DFT results

We ran PBE on Al2 La1 O6 Sc1 (space group P4/mmm) and found that its lattice constant a is 3.740 Å, its lattice constant c is 7.470 Å, its density is 5.305 g/cm³, its mean distance to the nearest neighbour is 2.005 Å, its shortest distance from O to its first shell of neighbours is 1.804 Å and its longest distance from O to its first shell of neighbours is 1.931 Å. We ran PET-OMAD-S+D3(BJ) (machine-learned potential) on scrutinyite (PbO2) ((100) plane strained biaxially by +2%, remaining dimensions unchanged) and found that its lowest optical phonon at the zone centre (negative if imaginary) is 74.68 cm⁻¹. We ran BLYP on LaTaO4 (space group P2/c) and found that its formation energy is -3.6 eV per atom. When a 2D sheet of S1 Sn1 is calculated with GLLB-SC, the calculated band gap is 2.6 eV. When hexagonal close-packed Ir (under biaxial strain of -2% in the (0001) plane) is calculated with LAK (remark: doubtful), the mean Fermi velocity is 5.716 10⁵ m/s. When C2 Ge5 Si5 (space group P3m1) is calculated with GFN1-xTB (tight binding), the elastic constant C44 is 22.49 GPa, the Poisson's ratio (Hill average) is 0.391, the longitudinal speed of sound in a polycrystal is 5.611 km/s, the transverse speed of sound in a polycrystal is 2.371 km/s and the elastic Debye temperature is 297.4 K. We ran SevenNet-l3i5 (machine-learned potential) on Li4Ti2SnSiO10 (space group P-4m2) and found that its formation energy is -2.4 eV per atom. When Nb1 Se3 Te1 Ti1 (space group P3m1) (under biaxial strain of +1.5% in the (0001) plane) is calculated with r2SCAN+rVV10, the calculated band gap is 0.0 eV. When Cu1 Se1 (space group P4/nmm) (+1.6% [110] uniaxial strain) is calculated with PBE+D3(BJ), the mean transverse strain is -0.507 %. In the lab, unstrained TiAl3 (D0_22, I4/mmm) shows a = 3.844, c = 8.596 Å. In the lab, unstrained TiAl3 (I4/mmm) shows a density of 3.3 g/cm³. When D022 TiAl3 (-1.6% [110] uniaxial strain) is calculated with PBE, the lattice constant a is 3.816 Å, the lattice constant c is 8.642 Å, the density is 3.401 g/cm³, the mean distance to the nearest neighbour is 2.676 Å, the shortest distance from Al to its first shell of neighbours is 2.676 Å and the longest distance from Al to its first shell of neighbours is 2.882 Å. When Mg1 O4 Sn1 Zn2 (space group P-42m) (+0.8% [001] uniaxial strain) is calculated with PBE+D3, the calculated band gap is 0.7 eV. Measurements on Si3N4 (P63/m) find a volume of 10.40 Å³/atom (295 K, diffraction). We ran PBE on γ-Si3N4 and found that its volume is 8 Å³ per atom.